DFT (LDA) run on LiTiIrSn in No. 216 finished: theoretical band gap = 0.9 eV
SevenNet-0 (machine-learned potential) run on Ta2Ru4NiRh in No. 123 finished: lowest q = 0 optical phonon frequency ν_opt (minus sign if imaginary) = 64.08 cm⁻¹
PET-OMat-S (machine-learned potential) run on WCo4Al5 in No. 123 finished: cell volume per atom = 12 Å3/atom
hybrid DFT (HSE06) run on wurtzite indium monoarsenide in No. 186, +1.6% biaxial (10-10) strain at constant perpendicular cell length finished: theoretical minimum direct energy gap = 0.242 eV [observed: InAs (wurtzite, P63mc): band gap 0.44 eV (nanostructure, 300 K, polarized photocurrent spectroscopy)]
hybrid DFT (HSE06) run on α-quartz silicon(IV) oxide, +2.4% shear, axes [11-20] and [0001] finished: theoretical band gap = 7.6 eV [observed: unstrained SiO2 (quartz, P3121): band gap 9.0 eV (approximate)]
DFT (r2SCAN) run on beta-elemental tin, +2.4% uniaxial strain parallel to [001] (remark: doubtful) finished: ΔE vs. the undeformed cell = 2.862 meV atom⁻¹
DFT (r2SCAN) run on orthorhombic lutetium nickelate, +6.75% shear, axes [010] and [100] finished: mean nearest-neighbour (NN) spacing = 1.974 Å, shortest Ni–neighbor distance in the first coordination shell = 1.899 Å, longest Ni bond length in the first coordination shell = 2.019 Å
DFT (PBEsol) run on V2Pd2GeSi in No. 26 finished: theoretical band gap = 0.0 eV
hybrid DFT (HSE06) run on Hf4Fe4Cu2Rh2AlIn3 in Fmm2, +1% biaxial strain in the (001) plane, other dimensions held finished: theoretical band gap = 0.0 eV
TM run on Co2Al3 in I4/mmm finished: cell volume per atom = 12 Å3/atom
DFT (PBEsol) run on TiVS2 in No. 149 finished: cell volume per atom = 14 Å3/atom
hybrid DFT (HSE06) run on Ti2PtAl3 in No. 166 finished: D(E) averaged from about 0.2 eV below to about 0.2 eV above E_F = 0.539 states/eV per atom
r2SCAN+D3(BJ) run on Nb2Ta2SSe7 in No. 156 finished: theoretical density = 7.244 g/cm³, mean nearest-neighbour (NN) spacing = 2.574 Å, unit cell dimension a = 3.468 Å, lattice parameter c = 24.93 Å, avg. NN distance at the Nb site (6 neighbors) = 2.596 Å
hybrid DFT (HSE06) run on chalcopyrite magnesium silicon arsenide in No. 122, biaxial ε_∥ = -3%, (100) plane finished: theoretical band gap = 1.6 eV [observed: unstrained MgSiAs2 (I-42d): optical gap 1.83 eV (at an unstated temperature)]
DFT (r2SCAN) run on Hg2ZnS2Se in No. 107 finished: cell volume per atom = 21 Å3/atom
DFT (PBEsol) run on Ba2PtNiZn6 in Fm-3m finished: ΔH_f = -0.3 eV atom⁻¹